{"compound": "Mo1 S4 Ta1", "space_group": "P-6m2", "system": "Nb substitutional on Mo (Nb_Mo), -1.2% biaxial strain in the (0001) plane, 1/4 doping", "method": "PBE+D3(BJ)", "lattice constant a [Å]": 3.188, "lattice constant c [Å]": 12.02, "mean distance from the doped site to its 6 nearest neighbours [Å]": 2.437, "change in volume per atom [%]": -0.228}
{"compound": "Ge2 Sc2 Te5", "space_group": "P-3m1", "method": "rev-vdW-DF2", "lattice constant a [Å]": 4.169, "lattice constant c [Å]": 17.06}
{"compound": "Cd1 In2 Se4", "space_group": "P-42m", "system": "Al substitutional on Cd (Al_Cd), +1% biaxial strain in the (001) plane, 1/4 doping", "method": "DFT (PBEsol)", "lattice constant a [Å]": 5.840, "lattice constant c [Å]": 5.775, "mean distance from the doped site to its 4 nearest neighbours [Å]": 2.426, "change in volume per atom [%]": -1.269}
{"compound": "Co1 Fe2 Pt1", "space_group": "Cmcm", "method": "DFT (PBEsol)", "lattice constant a [Å]": 5.697, "lattice constant b [Å]": 8.409, "lattice constant c [Å]": 4.071, "density [g/cm³]": 12.45, "mean distance to the nearest neighbour [Å]": 2.430, "shortest distance between two atoms [Å]": 2.386}
{"compound": "cubic SiP2", "experiment": "a = 5.681 Å (diffraction)", "method": "DFT (PBEsol)", "lattice constant a [Å]": 5.699, "density [g/cm³]": 3.231, "mean distance to the nearest neighbour [Å]": 2.241, "shortest distance between two atoms [Å]": 2.165}
{"compound": "Ge1 Si1 Ti2", "space_group": "C2/m", "method": "DFT (PBEsol)", "lattice constant a [Å]": 8.385, "lattice constant b [Å]": 3.626, "lattice constant c [Å]": 4.380, "β of the conventional cell [°]": 116.5}
{"compound": "wurtzite MgO", "space_group": "P63mc", "method": "DFT (PBEsol)", "lattice constant a [Å]": 3.301, "lattice constant c [Å]": 5.014}
{"compound": "Co4 Fe1 Ni1", "space_group": "P3m1", "system": "Ga substitutional on Co (Ga_Co) (site 4 of 4), doped with 25% gallium and biaxially strained by +1% in the (0001) plane", "method": "DFT (PBEsol)", "lattice constant a [Å]": 2.490, "lattice constant c [Å]": 12.01, "mean distance from the doped site to its 12 nearest neighbours [Å]": 2.495, "change in volume per atom [%]": 0.753}